DFT results

Task: estimate the DFT-PBEsol result for La4ZnAs4O in P-43m (+3% biaxial strain in the (001) plane, other dimensions held).
Answer: energy relative to the unstrained cell 21.92 meV/atom and mean in-plane stress, positive in tension 4.467 GPa

Task: estimate the DFT-PBEsol result for Si2GeO6 in C2 (+3.6% biaxial strain in the (001) plane, other dimensions held) (remark: doubtful).
Answer: hole mass (harmonic mean over directions) 3.330 m_e

Task: estimate the rev-vdW-DF2 result for Sn8S2Se5Te in Pm.
Answer: formation energy -0.47 eV per atom

Task: estimate the PBE+D3(BJ) result for ReMo$_3$S$_8$ in Pm (biaxial ε$_∥$ = +1.6%, (001) plane).
Answer: lattice constant a 5.551 Å, lattice constant b 3.188 Å, lattice constant c 11.99 Å, density 5.786 g/cm³, mean distance to the nearest neighbour 2.398 Å and shortest distance from Mo to its first shell of neighbours 2.400 Å

Q: What does WC give for L10 FeNi (biaxial ε$_∥$ = +1%, (001) plane)?
A: The magnetic moment is 1.64 μB per atom.
When unstrained FeNi (alloy, Fm-3m) is measured, the saturation moment per atom is 1.64 μB (magnetic induction).

Q: What does DFT-PBEsol give for Pd$_3$Pt$_2$Fe$_3$ in P-4m2 (remark: doubtful: it includes the strain energy of another functional's geometry)?
A: The formation energy is -0.09 eV per atom.

Task: estimate the PBE+D3(BJ) result for ringwoodite (dimagnesium silicate) (remark: doubtful).
Answer: hole mass (harmonic mean over directions) 5.794 m_e

Task: estimate the HSE06@PBE result for TlAlF$_4$ (thallium tetrafluoroaluminate) in P4/mmm.
Answer: computed band gap 5.44 eV